At the DFT (PBEsol) level, MgZnSc4Se8 in F-43m ((001) biaxial strain, ε = -2%) shows a cell volume per atom of 23 Å³ per atom.

Experimentally, InP (F-43m) at ambient pressure has a volume of 25.03 Å³/atom (diffraction). According to SevenNet-l3i5 (machine-learned potential), wurtzite InP in P63mc (under an applied pressure of 0.5 GPa) has a cell volume per atom of 26 Å³ per atom.

According to PBE+D3, Sn3ZnO4 in Pmm2 has a cell volume per atom of 18 Å³ per atom.

According to PET-OMat-S (machine-learned potential), In3GaAl2N6 in P3m1 (+0.8% [11-20] uniaxial strain) has a cell volume per atom of 14 Å³ per atom.

According to PBE+U, Mn4PtO5 in P2/m has a cell volume per atom of 13 Å³ per atom.

At the bond-order (force field) level, ordered CdSe0.5Te0.5 in P3m1 shows a cell volume per atom of 31 Å³ per atom.

According to GFN1-xTB (tight binding), SiGe in I-4m2 (-1.6% biaxial strain in the (001) plane) has a cell volume per atom of 23 Å³ per atom.

According to DFT (LDA), GeSi2O6 in C222 (+1% [001] uniaxial strain) has a cell volume per atom of 14 Å³ per atom.

Measurements on SrRuO3 (Pnma) find a volume of 12.08 Å³/atom (diffraction). At the DFT (r2SCAN) level, cubic SrRuO3 (remark: doubtful) shows a cell volume per atom of 12 Å³ per atom.

Measurements on unstrained ZnS (10-layer polytype, P63mc) find a volume of 19.76 Å³/atom (diffraction). According to Stillinger-Weber (force field), 10H-ZnS in P63mc ((10-10) biaxial strain, ε = +1.5%) has a cell volume per atom of 20 Å³ per atom.

Experiment gives LuSi2 (P6/mmm) a volume of 16.31 Å³/atom (diffraction). At the DFT (r2SCAN) level, AlB2-type LuSi2 shows a cell volume per atom of 18 Å³ per atom.

According to PET-OMat-S (machine-learned potential), SnGe2Te3 in Cm ((100) biaxial strain, ε = -1%) has a cell volume per atom of 30 Å³ per atom.

According to DFT (PBEsol), LuGaN2 in P4/mmm has a cell volume per atom of 12 Å³ per atom.

According to SevenNet-l3i5 (machine-learned potential), RuNiAl3 in I4mm (-1% biaxial strain in the (110) plane) has a cell volume per atom of 13 Å³ per atom.

According to TPSS, BaSrHfSnO6 in F-43m has a cell volume per atom of 14 Å³ per atom.

According to DFT (PBE), SrCaTi2O6 in P4/mmm has a cell volume per atom of 12 Å³ per atom.

According to MACE-MPA-0 (machine-learned potential), Sn2Ge3Si3 in Cm (+0.8% uniaxial strain along [001]) has a cell volume per atom of 25 Å³ per atom.

At the DFT (PBE) level, SrCaMoO4 in I4mm shows a cell volume per atom of 14 Å³ per atom.

When HgS (F-43m) is measured, the volume is 25.05 Å³/atom (diffraction). At the Stillinger-Weber (force field) level, HgS in P63mc shows a cell volume per atom of 25 Å³ per atom.

According to CHGNet 0.3.0 (machine-learned potential), GeSi3C3Sn in Pm (under an applied pressure of 7.5 GPa) has a cell volume per atom of 13 Å³ per atom.

According to PET-OMat-S+D3(BJ) (machine-learned potential), InGaAl2N4 in P3m1 ((0001) biaxial strain, ε = +2%) has a cell volume per atom of 12 Å³ per atom.

According to DFT (r2SCAN), ZrTi2NiSi4 in Pmm2 has a cell volume per atom of 15 Å³ per atom.

When AlTaO4 (C2/m) is measured, the volume is 11.73 Å³/atom (diffraction). At the SevenNet-l3i5 (machine-learned potential) level, AlTaO4 in Cmmm shows a cell volume per atom of 11 Å³ per atom.

According to DFT (PBE), Pb2HfTiO6 in P4/mmm has a cell volume per atom of 13 Å³ per atom.

According to DFT (PBEsol), ordered Si0.5Ge0.375Sn0.125 in Pm ((001) biaxial strain, ε = -1%) has a cell volume per atom of 22 Å³ per atom.

At the DFT (PBE) level, Ga2NAs in R3m shows a cell volume per atom of 17 Å³ per atom.

In the lab, unstrained HfCl4 (P2/c) shows a volume of 27.35 Å³/atom (diffraction). At the PBE+D3(BJ) level, HfCl4 in P2/c (-3% [001] uniaxial strain) shows a cell volume per atom of 27 Å³ per atom.

According to DFT (PBEsol), BaPbGe2O6 in P4/mmm has a cell volume per atom of 12 Å³ per atom.

When ZrC (Fm-3m) is measured, the volume is 12.98 Å³/atom (298 K, diffraction). At the MACE-MPA-0 (machine-learned potential) level, ZrC in P63mc shows a cell volume per atom of 15 Å³ per atom.

At the PET-OMat-S (machine-learned potential) level, Fe9Pt2Ge in Cmmm shows a cell volume per atom of 13 Å³ per atom.

When unstrained GaN (P63mc) is measured, the volume is 11.52 Å³/atom (diffraction). According to SevenNet-0 (machine-learned potential), GaN ((0001) biaxial strain, ε = +2.4%) has a cell volume per atom of 12 Å³ per atom.

According to DFT (PBE), Zn3GeSSe2Te in Pm has a cell volume per atom of 24 Å³ per atom.